DFT (PBEsol) run on monoclinic Hf1 O4 Zr1 [P21/m], Zr-site In (In(Zr)), 1-in-4 replacement finished: total spin moment ms of the cell = 1 Bohr magnetons, maximum site-projected spin moment = 0.379 Bohr magnetons
DFT-LDA run on (100) orthorhombic Ge1 Pt2 Si1 surface [Pmma], d_slab = 9.8 Å (remark: doubtful: it includes the strain energy of another functional's geometry) finished: γ_surf = 0.87 J/m^2
DFT (PBE) run on orthorhombic In1 N3 Sc1 Y1 [Imm2], In-site Sn (Sn(In)), 1-in-5 replacement finished: unit-cell edge length a = 3.332 Å, unit-cell parameter b = 4.754 Å, unit-cell parameter c = 9.944 Å, average distance from the impurity site to the 6 nearest atoms = 2.322 Å, atomic volume change ΔΩ/Ω0 = -0.127 %
SevenNet-0 (machine-learned potential) run on tetragonal As2 Ba1 Cr2 [I4/mmm] (remark: not the ground state) finished: ΔEf = -0.53 eV per atom
r2SCAN+rVV10 run on monoclinic Ni3 Pt1 Si4 [Pm], Ni-site Ag (Ag(Ni)) (site 2 of 3), 1-in-12 replacement finished: ΔE_sub = 2.68 eV
PBE+D3 run on SnO2 [P3221], (0001) surface, 8.3 Å film finished: electron affinity = 5.63 eV; vs experimental value: SnO2 (P42/mnm): electron affinity 4.8 eV
HSE06@PBE run on tetragonal Al1 As4 Ga2 In1 [P-42m] finished: calculated energy gap = 1.16 eV
rev-vdW-DF2 run on MoSeTe [P-3m1], sheet, 2 layers finished: direction-averaged hole mass mh (harmonic mean) = 0.771 m_e
DFT (PBEsol) run on face-centered cubic Au finished: mean atomic volume = 17.0 Å³/atom; vs experimental value: volume 16.88 Å³/atom (293 K, diffraction)
DFT (PBEsol) run on W4Mo [C2/m] finished: unit-cell edge length a = 12.98 Å, unit-cell parameter b = 4.459 Å, unit-cell parameter c = 2.723 Å, density = 17.70 g/cm3, mean nearest-neighbour (NN) spacing = 2.723 Å, conventional-cell β = 98.07 °
HSE06 hybrid DFT run on paratellurite (TeO2), (001) face, d_slab = 9.3 Å finished: calculated energy gap = 3.65 eV; vs experimental value: bulk TeO2 (α, P41212): optical gap 3.75 eV
RPBE run on tetragonal GeS2 [I-42d], (110) surface, 9.8 Å film (remark: doubtful: it includes the strain energy of another functional's geometry) finished: γ_surf = 0.34 J/m^2
DFT (PBEsol) run on InGa3As2P2 [Pm], neutral Ga-on-In antisite (next to 4 As), 32-atom cell, from the pure elements finished: defect formation enthalpy ΔHf = -0.39 eV
DFT (PBEsol) run on (100) orthorhombic I1 In1 surface [Cmcm], d_slab = 7.1 Å finished: calculated energy gap = 1.30 eV
DFT-LDA run on trigonal Se1 Te1 Ti1 [P3m1] finished: density of states within about 0.2 eV of the Fermi energy = 0.433 states/eV per atom, avg. Fermi velocity vF = 3.859 10⁵ m/s
DFT-LDA run on (010) monoclinic Ag1 Au1 Ni2 surface [C2/m], d_slab = 6.9 Å finished: total magnetic moment per atom = 0.26 Bohr magnetons per atom